Computed values

PBE+U run on hexagonal K6MnO4 (space group P63mc, No. 186) finished: heat of formation = -1.45 eV per atom
optB88-vdW run on monoclinic WMo3Te8 (space group Pm, No. 6) (remark: doubtful: it includes the strain energy of another functional's geometry) finished: heat of formation = -0.16 eV per atom
WC run on rhombohedral HfTa2MoC4 (space group R3m, No. 160) (remark: doubtful: it includes the strain energy of another functional's geometry) finished: heat of formation = -0.65 eV per atom
SevenNet-0 (machine-learned potential) run on rhombohedral CGe2Si5 (space group R3m, No. 160) finished: heat of formation = 0.21 eV per atom
MACE-MPA-0+D3(BJ) (machine-learned potential) run on monoclinic Sc5InN6 (space group C2/m, No. 12) finished: heat of formation = -1.75 eV per atom
SevenNet-0 (machine-learned potential) run on trigonal HgZnSTe (space group P3m1, No. 156) finished: heat of formation = -0.31 eV per atom
PBE+D3(BJ) run on monoclinic VSn2S2Se4 (space group C2/m, No. 12) finished: heat of formation = -0.45 eV per atom
DFT (LDA) run on tetragonal Sc3InYN5 (space group I4mm, No. 107) (remark: doubtful: it includes the strain energy of another functional's geometry) finished: heat of formation = -1.81 eV per atom
DFT-PBEsol run on tetragonal RuSn2 (space group I4/mcm, No. 140) finished: heat of formation = -0.19 eV per atom
DFT-PBEsol run on rhombohedral SnBiScTe4 (space group R3m, No. 160) (remark: doubtful: it includes the strain energy of another functional's geometry) finished: heat of formation = -0.66 eV per atom
DFT-PBEsol run on orthorhombic NbTa3Si4 (space group Pmmm, No. 47) finished: heat of formation = -0.33 eV per atom
DFT-PBE run on FeCoF4 (space group Cmmm) finished: heat of formation = -1.82 eV per atom
MACE-MPA-0 (machine-learned potential) run on MgSn2O3 (space group Cmc21) finished: heat of formation = -1.82 eV per atom
SevenNet-l3i5 (machine-learned potential) run on monoclinic KO3Cl finished: heat of formation = -0.75 eV per atom; vs experimental value: formation enthalpy = -397.7 kJ/mol, or -0.8244 eV/atom (298.15 K, National Bureau of Standards evaluation of thermochemical measurements)
DFT-PBE run on orthorhombic MnIrCoNi5 (space group Pmmm, No. 47) (remark: doubtful: it includes the strain energy of another functional's geometry) finished: heat of formation = -0.01 eV per atom
DFT-PBEsol run on InLiO (space group P4/mmm) finished: heat of formation = -1.18 eV per atom
SevenNet-l3i5 (machine-learned potential) run on rhombohedral CaAu2ZrSn2 (space group R3m, No. 160) finished: heat of formation = -0.65 eV per atom
DFT-r2SCAN run on rhombohedral Mg2GeSiO6 (space group R3, No. 146) (remark: doubtful: it includes the strain energy of another functional's geometry) finished: heat of formation = -2.69 eV per atom
PW91 run on orthorhombic CsInOS (space group Pmm2, No. 25) (remark: doubtful: it includes the strain energy of another functional's geometry) finished: heat of formation = -1.09 eV per atom
DFT-PBE run on Ga2AlNAs2 (space group Imm2) finished: heat of formation = -0.36 eV per atom
DFT-PBEsol run on cubic Cd2Ta2O7 (cadmium pyrotantalate) (space group Fd-3m, No. 227) finished: heat of formation = -2.31 eV per atom
DFT-r2SCAN run on CrNbO4 (space group Pmn21) (remark: doubtful: it includes the strain energy of another functional's geometry) finished: heat of formation = -2.54 eV per atom
PET-MAD-S 1.6 (machine-learned potential) run on cubic ScPb2PTe6 (space group Fm-3m, No. 225) finished: heat of formation = 0.00 eV per atom
RPBE run on trigonal Al5InSb6 (space group P31m, No. 157) finished: heat of formation = -0.17 eV per atom